Computed values

Calculations on RhPb (P6/mmm) with PBEsol yield a formation energy from the elements of -0.1 eV per atom. Measurements on RhPb (P6/mmm) find a formation enthalpy of -33 kJ/mol (high-temperature direct synthesis calorimetry).
With BEEF-vdW, we obtain for L12 UAl$_{3}$ an a of 4.290 Å. Measurements on UAl3 (Pm-3m) find a = 4.287 Å (cubic).
With r2SCAN, we obtain for hcp Mg (P63/mmc) an aggregate shear modulus of 22.3 GPa, an orientation-averaged Young's modulus of 56.3 GPa, a Poisson's ratio (polycrystalline average) of 0.264, an elastic modulus C$_{11}$ of 69.1 GPa, an elastic modulus C$_{12}$ of 29.7 GPa and an elastic modulus C$_{13}$ of 21.3 GPa. Experiment gives it a shear modulus of 17 GPa (298 K, annealed), a Young's modulus of 44.7 GPa (hexagonal, 298 K), a Poisson's ratio of 0.291 (A3, 298 K), a C11 of 59.4 GPa (hcp, single crystal, 300 K, adiabatic), a C12 of 25.7 GPa (single crystal) and a C13 of 21.8 GPa (hcp).
With SCAN, we obtain for rock-salt TiN (Fm-3m) an incompressibility of 302 GPa. In the lab, it shows a bulk modulus of 325 GPa (cubic).
With r2SCAN0, we obtain for tetragonal Fe2B (I4/mcm) a formation energy from the elements of -0.1 eV per atom. Experimentally, it has a formation enthalpy of -71.2 kJ/mol (tetragonal).
With RPBE, we obtain for CrB-type HfPt an a of 3.425 Å, a lattice parameter b of 10.425 Å and a unit-cell edge length c of 4.337 Å.
With vdW-DF3-opt2, we obtain for tetragonal Zn$_{3}$P$_{2}$S$_{8}$ (P$\bar{4}$n2) an a of 7.731 Å and a unit-cell edge length c of 9.138 Å. As measured, it has a = 7.823, c = 9.053 Å (diffraction).
With optB86b-vdW, we obtain for Heusler Pd$_{2}$ZrAl (Fm$\bar{3}$m) an a of 6.421 Å. Measurements on Pd2ZrAl (Fm-3m) find a = 6.406 Å (polycrystal, powder XRD).
With LDA, we obtain for zinc-blende CuCl (F$\bar{4}$3m) an incompressibility of 74 GPa. Experimentally, it has a bulk modulus of 39.33 GPa (zincblende, single crystal, adiabatic, ultrasonic pulse).
Calculations on trigonal europium cadmium phosphide (EuCd$_{2}$P$_{2}$) (P$\bar{3}$m1) with r2SCAN yield an atomic volume of 23 Å³/atom.
With revTPSS, we obtain for orthorhombic KV$_{2}$O$_{4}$(IO$_{3}$)$_{3}$ (Ima2) an atomic volume of 15 Å³/atom. In the lab, it shows a volume of 15.30 Å³/atom (293 K, diffraction).
Calculations on D022 TaAl$_{3}$ with r2SCAN+rVV10, corrected for spin-orbit coupling yield a formation energy from the elements of -0.4 eV per atom. Measurements on it find a formation enthalpy of -26.1 kcal/mol (298 K).
With PBE0, we obtain for C15 CeAl$_{2}$ an atomic volume of 22 Å³/atom. Experimentally, it has a volume of 21.74 Å³/atom (diffraction).
With optB86b-vdW, we obtain for orthorhombic chromium boride (Cr$_{3}$B$_{4}$) (Immm) an atomic volume of 8 Å³/atom. As measured, it has a volume of 8.20 Å³/atom (diffraction).
With optB86b-vdW, we obtain for monoclinic HfO$_{2}$ an a of 5.108 Å, a lattice parameter b of 5.206 Å, a unit-cell edge length c of 5.276 Å and an interaxial angle β of 99.34 °. As measured, it has a = 5.117, b = 5.175, c = 5.291 Å (on the paper's own axes).
Calculations on rhombohedral MnPSe$_{3}$ (R$\bar{3}$) with rev-vdW-DF2 yield a formation energy from the elements of -0.2 eV per atom.
Calculations on AlB2-type NbB$_{2}$ with vdW-DF2 yield an a of 3.108 Å and a unit-cell edge length c of 3.470 Å. Experiment gives NbB2 (P6/mmm) a = 3.086, c = 3.318 Å (AlB2 type).
With rVV10, we obtain for hexagonal cesium manganese bromide (CsMnBr$_{3}$) (P6$_{3}$/mmc) a calculated bandgap energy of 1.9 eV.
With r2SCAN, we obtain for tetragonal Sr$_{2}$CuO$_{2}$Cl$_{2}$ (I4/mmm) a formation energy from the elements of -2.4 eV per atom.
With HSEsol, we obtain for Ba6BiB3S12 (P21/c) a calculated minimum vertical gap between the valence and conduction bands of 3.38 eV.
With r2SCAN+D3, we obtain for tetragonal Sr$_{2}$ZnSn$_{2}$OS$_{6}$ (P$\bar{4}$2$_{1}$m) an a of 9.644 Å and a unit-cell edge length c of 6.325 Å. As measured, it has a = 9.664, c = 6.33 Å (tetragonal).
Calculations on thenardite-type Cd$_{2}$SiO$_{4}$ with rVV10 yield a formation energy from the elements of -2.0 eV per atom.
With PBEsol, we obtain for rock-salt RbI (Fm$\bar{3}$m) a formation energy from the elements of -1.5 eV per atom. In the lab, it shows a formation enthalpy of -328 kJ/mol (298 K).
Calculations on B1 HfN with AM05 yield an a of 4.498 Å. In the lab, it shows a = 4.525 Å.